formula; symmetry; case; method; mean atomic volume [Å^3/atom]; experiment
ordered Hg₀.₂₅Zn₀.₇₅Se; P4̄m2, tetragonal; -; SCAN+rVV10; 23.9; -
C₂₆H₁₂Br₄GaS₁₄; P2₁/m, monoclinic; +0.8% biaxial strain in the (001) plane; HSE06+D3(BJ); 15.7; unstrained C26H12Br4GaS14 (P21/m): volume = 16.26 Å³/atom (298 K, diffraction)
Au₃Cu; Pmmn, orthorhombic; -; DFT (PBEsol); 15.7; Au3Cu (Pm-3m): volume = 17.07 Å³/atom (diffraction)
LiAgAuTaTe₄; P222, orthorhombic; -; PET-OMAD-S (machine-learned potential); 31.8; -
SrMgAg₂In₂; P3̄m1, trigonal; -0.5% biaxial strain in the (0001) plane; r2SCAN+SOC; 24.7; -
EuAu; Cmcm, orthorhombic; -; PET-OMat-S (machine-learned potential); 27.9; -
TiS₂; Pa3̄, cubic; -; GFN1-xTB (tight binding); 16.5; TiS2 (C2/m): volume = 39.12 Å³/atom (diffraction)
TaNbRu4; P-3m1; -; PET-OMat-S (machine-learned potential); 15.6; -